DFT results

GFN1-xTB (tight binding) run on Ge2Si3 (No. 12), (001) plane strained biaxially by +1.2% (remark: doubtful) finished: mean electron mass = 0.31 m_e
PET-OMAD-S (machine-learned potential) run on 4H hexagonal Ag finished: volume = 17 Å³/atom; vs expt.: volume = 18.04 Å³/atom (diffraction)